First-principles data

WNiIr2 [Cmcm, orthorhombic] by r2SCAN meta-GGA -> rigidity modulus 127.8 GPa, Young modulus 339 GPa
ScCo3C [Pm-3m, cubic] by r2SCAN meta-GGA -> rigidity modulus 92 GPa, Young modulus 234 GPa
Rb2S [Pnma] by r²SCAN+rVV10 -> rigidity modulus 8 GPa, Young modulus 21 GPa
Au2MnGa [I4/mmm, tetragonal] by r2SCAN meta-GGA -> rigidity modulus 23 GPa, Young modulus 66 GPa
NbFeGe [Pnma, orthorhombic] by r2SCAN meta-GGA -> rigidity modulus 84 GPa, Young modulus 216 GPa
Tl4(CO3)Cl2 [Pmm2, orthorhombic] by r²SCAN+rVV10 -> rigidity modulus 6 GPa, Young modulus 17 GPa
CoPd3Sn4 [Pm] by r2SCAN meta-GGA -> rigidity modulus 42 GPa, Young modulus 110 GPa
NaLiBe2N2 [P2/c, monoclinic] by r²SCAN+rVV10 -> rigidity modulus 25 GPa, Young modulus 62 GPa
TmMg3 [P6_3/mmc, hexagonal] by DFT (PBE) -> rigidity modulus 17 GPa, Young modulus 44 GPa
LaNCl [C2/m, monoclinic] by r²SCAN+rVV10 -> rigidity modulus 21.3 GPa, Young modulus 53.4 GPa
Ta3Ge [I-4] by r2SCAN meta-GGA -> rigidity modulus 77 GPa, Young modulus 206 GPa
K2ZnO2 [Ibam, orthorhombic] by r2SCAN meta-GGA -> rigidity modulus 15 GPa, Young modulus 40 GPa
Si [P21/m] by r2SCAN meta-GGA -> rigidity modulus 57.9 GPa, Young modulus 143 GPa; vs measured: Si (Fd-3m): shear modulus 68.1 GPa (isotropic-solid value); Si (phase not stated): Young's modulus 164 GPa (polycrystal, indentation modulus, as-grown fluidized-bed granules, nanoindentation)
monoclinic Sr2CaWO6 by r2SCAN meta-GGA -> rigidity modulus 65.1 GPa, Young modulus 167 GPa
Na3Ni11Co3O28 [P1, triclinic], non-spin-polarized by r²SCAN+rVV10 -> rigidity modulus 38.2 GPa, Young modulus 96.5 GPa
Re2RuRh2 [R3m] by r2SCAN meta-GGA -> rigidity modulus 174 GPa, Young modulus 444 GPa
Zr9Be8Si4Te3 [P-62m, hexagonal] by r2SCAN meta-GGA -> rigidity modulus 102 GPa, Young modulus 241 GPa
EuRh2H4 [I4_1/a, tetragonal] by r2SCAN meta-GGA -> rigidity modulus 23 GPa, Young modulus 65 GPa
dimanganese boride [I4/mcm, tetragonal] by DFT (PBE) -> rigidity modulus 168 GPa, Young modulus 412 GPa
Ca3AlN3 [Cmcm], no spin by r2SCAN meta-GGA -> rigidity modulus 47 GPa, Young modulus 121 GPa
manganese(II) carbodiimide [R-3m, rhombohedral] by r2SCAN meta-GGA -> rigidity modulus 32 GPa, Young modulus 88 GPa
CrBe2 [Fd-3m] by r2SCAN meta-GGA -> rigidity modulus 167.7 GPa, Young modulus 348 GPa
Na2Li2HgAs2 [P6_3/mmc, hexagonal], non-spin-polarized by r2SCAN meta-GGA -> rigidity modulus 10 GPa, Young modulus 27 GPa
LiNi3O4 [Pm-3m, cubic] by r2SCAN meta-GGA -> rigidity modulus 107 GPa, Young modulus 274 GPa
thortveitite (scandium pyrosilicate) [C2/m, monoclinic] by r2SCAN meta-GGA -> rigidity modulus 78 GPa, Young modulus 204 GPa; vs measured: Young's modulus 229 GPa (beta (type C), ceramic, 300 K, nanoindentation)
α-moly disilicide by DFT (PBE) -> rigidity modulus 180.2 GPa, Young modulus 418 GPa; vs measured: shear modulus 162.9 GPa (tetragonal, 298 K, sample density 5.966 g/cm3, about 95% dense), Young's modulus 420 GPa
LiRhZnSb [F-43m, cubic] by r2SCAN meta-GGA -> rigidity modulus 26 GPa, Young modulus 73 GPa
EuRh2As2 [I4/mmm, tetragonal] by r2SCAN meta-GGA -> rigidity modulus 29.5 GPa, Young modulus 79 GPa
CaMgIn [Pnma, orthorhombic] by DFT (PBE) -> rigidity modulus 17 GPa, Young modulus 43 GPa
B2 YIr [Pm-3m] by DFT (PBE) -> rigidity modulus 30 GPa, Young modulus 83 GPa
YNiCuSi2 [I-4m2, tetragonal] by r2SCAN meta-GGA -> rigidity modulus 77 GPa, Young modulus 195 GPa
Ti2B2C [R-3m, rhombohedral] by DFT (PBE) -> rigidity modulus 225 GPa, Young modulus 519 GPa